First-principles data

compound & symmetry & system & method & calculated E_g^dir [eV] & measured \\
\hline
ordered Ge₀.₂₅Si₀.₇₅ & P-4m2 & - & DFT-HSE06 & 1.256 & - \\
cesium magnesium chloride CsMgCl₃ & Pm-3m & in the unit cell of CsCdCl₃ & B3PW91 & 5.408 & unstrained CsMgCl3 (P63/mmc): band gap = 8.5 eV \\
titanium tin selenide Ti₂SnSe₆ & P-3m1 & in the unit cell of Hf₂SnSe₆ & HSE06+D3(BJ) & 0.750 & - \\
coesite (SiO₂) & - & (010)-plane biaxial strain: -1% & DFT-r2SCAN & 6.826 & unstrained SiO2 (P42/mnm): optical gap = 8.75 eV (single crystal, 290 K, optical absorption threshold) \\